We ran WC on substitutional Si on the As site in GaAlAsSb [R3m, No. 160] (1 in every 7 substituted) (remark: doubtful: it includes the strain energy of another functional's geometry) and found that its ΔE_sub is 1.3 eV. We ran SCAN on the (010) surface of Ge2Sb2Te5 [Cm] (12.0 Å film) (remark: doubtful: it includes the strain energy of another functional's geometry) and found that its γ_surf is 0.2 J/m². We ran PBEsol on Ge2BiSbSe5 [Cm] and found that its mean nearest-neighbour (NN) distance of selenium for a coordination number of 4 is 2.818 angstrom. When a (001)-oriented slab of RhCo₂ (around 12 Å thick, {110} surface in the parent cubic setting, substitutional Fe on the outermost Co sites) is calculated with PBEsol, the density of electronic states g(E) within roughly 0.2 eV on either side of the Fermi level is 1.592 states/eV per atom, the spin polarization ratio near the Fermi energy is -37.90 % and the maximum site-projected spin moment is 2.878 μB. We ran LDA on a (001) slab of Sc₂SnO₅ [Cmcm, No. 63] (film thickness 15.7 Å) (remark: doubtful: it includes the strain energy of another functional's geometry) and found that its γ_surf is 1.6 J/m². We ran HSE06@PBE on a (010) slab of NaBiS₂ [Fdd2, No. 43] (film thickness 8.8 Å) and found that its calculated Eg (direct) is 1.715 eV. In the lab, NaBiS2 (alloy, Fm-3m) shows a band gap of 1.4 eV (nanostructure, optical absorption). We ran LDA on a (001) slab of Cu₃Al [Pmmn, No. 59] (film thickness 13.7 Å) (remark: doubtful: it includes the strain energy of another functional's geometry) and found that its γ_surf is 1.6 J/m². We ran SevenNet-0 (machine-learned potential) on substitutional Ga on the Si site in Na₂CdSiO₄ [C222₁, No. 20] (1 in every 4 substituted) and found that its ΔE_sub is 5.1 eV.